DFT results

SCAN+rVV10 gives the Y-Ag compound YAg (Cmcm, #63) a formation energy of -0.41 eV atom⁻¹. As measured, YAg (Pm-3m) has a formation enthalpy of -53.6 kJ/mol. r2SCAN meta-GGA predicts that In2Ga2Al3As7 (R3m) has a formation energy of -0.49 eV atom⁻¹. DFT (PBEsol) gives the Mo-Cu compound MoCu3 (Pmmn, #59) a formation energy of 0.34 eV atom⁻¹. r2SCAN meta-GGA predicts that ScCd2Zn (Fm-3m) has a formation energy of -0.19 eV atom⁻¹. DFT (PBEsol) predicts that the Ir-Cu-Zn compound Ir3CuZn4 (Cmcm, #63) (remark: doubtful: it relaxed to a cell whose proportions differ from the given one's by over 8%) has a formation energy of -0.16 eV atom⁻¹. PBEsol+D3(BJ) gives K2CaPbBr6 (Fm-3m) (remark: doubtful: it includes the strain energy of another functional's geometry) a formation energy of -1.92 eV atom⁻¹. r2SCAN+D3(BJ) predicts that KGeBiI6 (P312, #149) (remark: doubtful: it includes the strain energy of another functional's geometry) has a formation energy of -0.94 eV atom⁻¹. optPBE-vdW predicts that Na2ScBiSe2S2 (P2/m, #10) has a formation energy of -1.29 eV atom⁻¹. DFT (PBEsol) predicts that TiPt5P (P4/mmm) has a formation energy of -0.71 eV atom⁻¹. DFT (PBEsol) predicts that Ba2Au2AsSb (P-6m2, #187) has a formation energy of -0.91 eV atom⁻¹. SevenNet-l3i5 (machine-learned potential) predicts that the Mo-Au compound MoAu5 (Cmmm, #65) (remark: not the ground state) has a formation energy of 0.21 eV atom⁻¹. DFT (PBEsol) predicts that the Mn-Co-Fe-Ni compound MnCo3Fe2Ni2 (P-4m2, #115) (remark: not the ground state) has a formation energy of 0.03 eV atom⁻¹. DFT (PBEsol) predicts that Hf5FeAg4 (P4/mmm) has a formation energy of -0.05 eV atom⁻¹. r2SCAN meta-GGA gives HfZrPtTe6 (Cm) (remark: doubtful: it includes the strain energy of another functional's geometry) a formation energy of -0.77 eV atom⁻¹. r2SCAN meta-GGA predicts that the vanadium molybdenum nitride VMo5N3 (P3m1, #156) has a formation energy of -0.40 eV atom⁻¹. MACE-MPA-0 (machine-learned potential) gives the Hf-Rh-Ru compound Hf5RhRu4 (P4/mmm, #123) a formation energy of -0.82 eV atom⁻¹. MACE-MPA-0 (machine-learned potential) gives GeSiO4 (Cm, #8) (ordered Cm structure with 50% unlike-atom pairs) a formation energy of -2.37 eV atom⁻¹. SevenNet-l3i5 (machine-learned potential) gives the hafnium tantalum ruthenium nitride Hf3Ta2RuN6 (P3m1, #156) a formation energy of -1.11 eV atom⁻¹. HSE06 hybrid DFT gives the Co-Pd compound CoPd3 (P4/nmm, #129) (remark: doubtful: it includes the strain energy of another functional's geometry) a formation energy of -0.07 eV atom⁻¹. DFT-LDA gives the Pt-Ni compound PtNi4 (I4/mmm, #139) a formation energy of 0.01 eV atom⁻¹. HSE06 hybrid DFT gives PbSi6C3 (R3m, #160) (remark: doubtful: it includes the strain energy of another functional's geometry) a formation energy of 0.25 eV atom⁻¹. HSE06 hybrid DFT predicts that the Ba-Ca-Au-Cu compound BaCa3Au6Cu2 (R3m, #160) has a formation energy of -0.45 eV atom⁻¹. BEEF-vdW predicts that Zr6SiSb2 (P-62m, #189) has a formation energy of -0.71 eV atom⁻¹. DFT-LDA gives C7H8O2S (P-1, #2) (remark: doubtful: it includes the strain energy of another functional's geometry) a formation energy of -0.28 eV atom⁻¹. r2SCAN meta-GGA gives SrMg5Sn2O (Cm) a formation energy of -0.70 eV atom⁻¹. vdW-DF-C09 gives Lu2Si2Se7 (C2/m, #12) (remark: doubtful: it includes the strain energy of another functional's geometry) a formation energy of -0.83 eV atom⁻¹. PBEsol+D3 predicts that C10H6Tl2F4N4 (C2/m, #12) (remark: doubtful: it includes the strain energy of another functional's geometry) has a formation energy of -0.07 eV atom⁻¹. r2SCAN+SOC gives the vanadium carbide V4C3 (R-3m, #166) a formation energy of -0.63 eV atom⁻¹. r2SCAN meta-GGA gives BaSrCa2As2O (I4mm, #107) a formation energy of -1.98 eV atom⁻¹. r2SCAN+SOC gives the Hf-Mo compound Hf5Mo4 (P-3m1, #164) a formation energy of -0.02 eV atom⁻¹. PET-OMat-S (machine-learned potential) gives the europium copper gold germanide Eu2CuAu3Ge4 (C222, #21) a formation energy of -0.51 eV atom⁻¹. r2SCAN meta-GGA gives the zirconium tin silicide Zr3SnSi (Cmmm, #65) a formation energy of -0.73 eV atom⁻¹.